First-principles data

r2SCAN0 gives α-zirconium an elastic constant C33 of 172 GPa, an elastic constant C44 of 56.8 GPa and an elastic constant C66 of 58.0 GPa. Measurements on it find a C33 of 164.9 GPa (α, hcp, single crystal, 292.85 K, adiabatic), a C44 of 32 GPa (single crystal, ultrasonic) and a C66 of 43.2 GPa (α, single crystal, 73 K).
r²SCAN predicts that praseodymium aluminate (PrAlO$_{3}$) (R-3c) has an elastic constant C33 of 434 GPa, an elastic constant C44 of 130 GPa and an elastic constant C66 of 120 GPa.
MS2 gives Bi$_{2}$Ge$_{3}$O$_{9}$ (P6$_{3}$/m) an elastic constant C33 of 73.2 GPa, an elastic constant C44 of 27.5 GPa and an elastic constant C66 of 44.3 GPa.
revTPSS gives AsCeRh (Pnma) an elastic constant C33 of 231 GPa, an elastic constant C44 of 56.9 GPa and an elastic constant C66 of 50.4 GPa.
revPBE predicts that half-Heusler hafnium nickel tin (F-43m) has an elastic constant C33 of 228 GPa, an elastic constant C44 of 71.0 GPa and an elastic constant C66 of 71.0 GPa.
GGA-PBEsol gives ceria (CeO2) (Fm-3m) an elastic constant C33 of 358 GPa, an elastic constant C44 of 59.2 GPa and an elastic constant C66 of 59.2 GPa. Experiment gives it a C44 of 60 GPa (Brillouin scattering).
BEEF-vdW gives NaCl-type sodium iodide an elastic constant C33 of 32.4 GPa, an elastic constant C44 of 8.1 GPa and an elastic constant C66 of 8.1 GPa. In the lab, NaI (Fm-3m) shows a C44 of 7.4 GPa (295 K).
vdW-DF2 predicts that CsCl-type ruthenium aluminide has an elastic constant C33 of 275 GPa, an elastic constant C44 of 98.2 GPa and an elastic constant C66 of 98.2 GPa.